DFT results

Crystal & Space group & Case & Method & Volume [Å³ per atom] & expt. \\
\hline
rhombohedral ZrHf$_4$C$_4$O & R3m, No. 160 & -0.8% uniaxial strain along [1-100] & MACE-MPA-0 (machine-learned potential) & 12 & - \\
anti-NiAs-type niobium nitride & - & +1.6% biaxial strain in the (0001) plane & DFT (PBEsol) & 11 & unstrained NbN (P63/mmc): volume 10.55 Å³/atom (diffraction) \\
K2CaZnF6 & P4/mmm & - & DFT (PBEsol) & 15 & - \\
hexagonal CdScSi & P$\bar{6}$m2, No. 187 & - & DFT (PBE) & 19 & - \\
trigonal Sn$_3$Ge$_2$Si & P3m1, No. 156 & - & MACE-MPA-0 (machine-learned potential) & 28 & - \\
hcp osmium & - & +3% biaxial strain in the (11-20) plane & DFT (PBE) & 15 & unstrained Os (P63/mmc): volume 13.99 Å³/atom (diffraction) \\
InSc3N4 & Pmmn & - & DFT (PBEsol) & 14 & - \\
monoclinic ZnMgO$_2$ & Cm, No. 8 & +2% biaxial strain in the (010) plane & rigid-ion Morse (force field) & 12 & - \\
tetragonal silica & I4/mmm, No. 139 & +1.5% biaxial strain in the (001) plane & Vashishta (force field) & 18 & unstrained SiO2 (P3221): volume 12.56 Å³/atom (diffraction) \\
LN-type zinc metastannate & - & +1% uniaxial strain along [11-20] & DFT (PBEsol) & 11 & - \\
nickelskutterudite (NiAs$_3$) & Im$\bar{3}$, No. 204 & - & DFT (PBE) & 19 & - \\
tetragonal AlSc$_4$N$_5$ & I4/mmm, No. 139 & - & revPBE & 11 & - \\
hexagonal AlLaSe$_3$ & P6$_3$/mmc, No. 194 & - & DFT (PBEsol) & 27 & - \\
GaAlN2 & P3m1 & -0.75% uniaxial strain along [0001] & DFT (PBE) & 11 & - \\
orthorhombic Ga$_6$P$_5$As & C222, No. 21 & - & DFT (PBEsol) & 20 & - \\
Sc4YAl2N7 & R3m & - & PET-OMAD-S (machine-learned potential) & 11 & - \\